{"formula": "wurtzite CdS", "xc": "PET-OMat-S+D3(BJ) (machine-learned potential)", "bulk modulus [GPa]": 58, "measured": "bulk modulus 62 GPa"}
{"formula": "orthorhombic B6Fe2MnNi3", "sg": "Amm2", "xc": "SevenNet-0 (machine-learned potential)", "volume [Å³/atom]": 8.1}
{"formula": "trigonal GaIn5P6", "sg": "P3m1", "case": "[0001] axis strained uniaxially by -1.5%", "xc": "PBEsol", "mean transverse strain [%]": 0.364}
{"formula": "hexagonal-diamond Ge", "sg": "P63/mmc", "case": "+1.2% shear strain between [11-20] and [0001]", "xc": "PBEsol", "energy relative to the unstrained cell [meV/atom]": 0.375, "shear stress [GPa]": 0.434}
{"formula": "monoclinic Cd6S3Se2Te", "sg": "Cm", "case": "[010] axis strained uniaxially by -0.8%", "xc": "PBEsol", "energy relative to the unstrained cell [meV/atom]": 0.315, "uniaxial stress, positive in tension [GPa]": -0.369}
{"formula": "rhombohedral LuNaS2", "sg": "R-3m", "xc": "PBEsol", "volume [Å³/atom]": 21.2, "measured": "volume 21.69 Å³/atom (300 K, diffraction)"}
{"formula": "antifluorite Mg2Si", "xc": "SevenNet-l3i5 (machine-learned potential)", "bulk modulus [GPa]": 57, "measured": "bulk modulus 57 GPa"}
{"formula": "tetragonal CuIn4Ni", "sg": "I422", "xc": "PET-OMat-S (machine-learned potential)", "lowest optical phonon at the zone centre (negative if imaginary) [cm⁻¹]": 71.62}
{"formula": "TaNbP2", "sg": "Imm2", "case": "+2.4% biaxial strain in the (010) plane", "xc": "SevenNet-0 (machine-learned potential)", "volume [Å³/atom]": 16.5}
{"formula": "tetragonal MoO5V", "sg": "P4/n", "case": "(001) biaxial strain, ε = -1.2%", "xc": "rev-vdW-DF2", "lattice constant a [Å]": 6.515, "lattice constant c [Å]": 4.349, "density [g/cm³]": 4.082, "mean distance to the nearest neighbour [Å]": 1.734, "shortest distance from V to its first shell of neighbours [Å]": 1.617, "longest distance from V to its first shell of neighbours [Å]": 1.617, "measured": "unstrained MoO5V (P4/n): a = 6.608 Å"}
{"formula": "fcc Co", "xc": "EAM (force field)", "shear modulus (Hill average) [GPa]": 59.92, "Young's modulus (Hill average) [GPa]": 161.4, "elastic constant C11 [GPa]": 213.5, "elastic constant C12 [GPa]": 157.4, "elastic constant C44 [GPa]": 99.07, "Poisson's ratio (Hill average)": 0.347, "measured": "Young's modulus 199.7 GPa (β (fcc), 298 K), C11 225 GPa (298 K), C12 160 GPa (298 K), C44 92 GPa (298 K), Poisson's ratio 0.337 (β (fcc), 298 K); Co (P63/mmc): shear modulus 76.5 GPa"}
{"formula": "CoNi6Al", "sg": "P4/mmm", "xc": "PBE", "net moment [μB/atom]": 0.57}
{"formula": "BaPbSn2O6", "sg": "I-42m", "xc": "MACE-MPA-0 (machine-learned potential)", "lowest optical phonon at the zone centre (negative if imaginary) [cm⁻¹]": -82.13}
{"formula": "cubic GeTe", "sg": "Fm-3m", "xc": "r2SCAN", "lattice constant a [Å]": 5.974, "density [g/cm³]": 6.236, "mean distance to the nearest neighbour [Å]": 2.987, "measured": "a = 6 Å (cubic rock-salt), density 6.16 g/cm³ (cubic, 298 K)"}
{"formula": "Zn", "sg": "Fm-3m", "xc": "PET-OMAD-S (machine-learned potential)", "volume [Å³/atom]": 14.2, "measured": "Zn (P63/mmc): volume 15.21 Å³/atom (diffraction)"}
{"formula": "hexagonal O3W", "sg": "P6/mmm", "case": "P = 5 GPa", "xc": "PBE0@PBE", "computed smallest direct gap [eV]": 3.650, "measured": "O3W (P21/c) at ambient pressure: smallest direct gap 3.5 eV (direct optical gap, photoelectrochemical)"}
{"formula": "tetragonal Si2Sn", "sg": "I4/mmm", "xc": "r2SCAN+D3(BJ)", "energy of formation [eV/atom]": 0.53}
{"formula": "CdSnPBi", "sg": "R3m", "case": "on the lattice of CdSnPSb", "xc": "PBEsol", "mean distance to the nearest neighbour [Å]": 2.592, "mean distance from the Bi site to its 4 nearest neighbours [Å]": 2.910}
{"formula": "orthorhombic CPbSnTa", "sg": "Pmm2", "xc": "PBE", "energy of formation [eV/atom]": 0.57}
{"formula": "PtS", "sg": "P42/mmc", "case": "-1.5% biaxial strain in the (100) plane", "xc": "MACE-MPA-0 (machine-learned potential)", "remark": "without LO-TO splitting", "top optical phonon [cm-1]": 414}
{"formula": "cubic Al2CoIr", "sg": "Fm-3m", "xc": "LDA", "volume [Å³/atom]": 12.2}
{"formula": "monoclinic Hf2MoSi2Ti", "sg": "P2_1/m", "xc": "PBE", "volume [Å³/atom]": 17.0}
{"formula": "cubic Sn3Sr4", "sg": "I-43d", "xc": "PET-OMat-S (machine-learned potential)", "shear modulus (Hill average) [GPa]": 12.66, "Young's modulus (Hill average) [GPa]": 33.41, "elastic constant C11 [GPa]": 62.47, "elastic constant C12 [GPa]": 15.03, "elastic constant C44 [GPa]": 8.09}
{"formula": "hexagonal CGe3", "sg": "P6_3mc", "xc": "PET-OMat-S (machine-learned potential)", "lowest optical phonon at the zone centre (negative if imaginary) [cm⁻¹]": 55.51}
{"formula": "cubic GaO6Sr2V", "sg": "Fm-3m", "xc": "HSE06", "computed band gap [eV]": 2.81}
{"formula": "orthorhombic Ba3HfO9Ti2", "sg": "Cmmm", "case": "[100] axis strained uniaxially by -2%", "xc": "MACE-MPA-0 (machine-learned potential)", "volume [Å³/atom]": 13.6}
{"formula": "SbO2", "sg": "P42/mnm", "xc": "SevenNet-l3i5 (machine-learned potential)", "energy relative to the C2/c structure [meV/atom]": 167.9}
{"formula": "orthorhombic F9Tl5V", "sg": "Pmc2_1", "xc": "PBE+U", "lattice constant a [Å]": 7.937, "lattice constant b [Å]": 11.42, "lattice constant c [Å]": 6.795}
{"formula": "monoclinic CNNbTi", "sg": "Cm", "case": "(001) biaxial strain, ε = -1.5%", "xc": "PET-MAD-S 1.6 (machine-learned potential)", "energy relative to the unstrained cell [meV/atom]": 6.941, "mean in-plane stress, positive in tension [GPa]": -7.180}
{"formula": "CdZnSe2", "sg": "P-4m2", "xc": "PBEsol", "remark": "without LO-TO splitting", "top optical phonon [cm-1]": 202}
{"formula": "tetragonal CuO", "sg": "P4_2/mmc", "case": "[110] axis strained uniaxially by -2%", "xc": "PET-MAD-S 1.6 (machine-learned potential)", "remark": "without LO-TO splitting", "top optical phonon [cm-1]": 544, "measured": "unstrained CuO (monoclinic tenorite, C2/c): highest zone-centre phonon 633.5 cm⁻¹ (powder, in situ Raman)"}
{"formula": "cubic perovskite BaFeO3", "case": "FM spin arrangement", "xc": "revPBE", "density of states within about 0.4 eV of the Fermi level [states/eV per atom]": 0.238, "spin polarisation near the Fermi level [%]": -19.08, "largest spin moment on one atom [μB]": 2.910}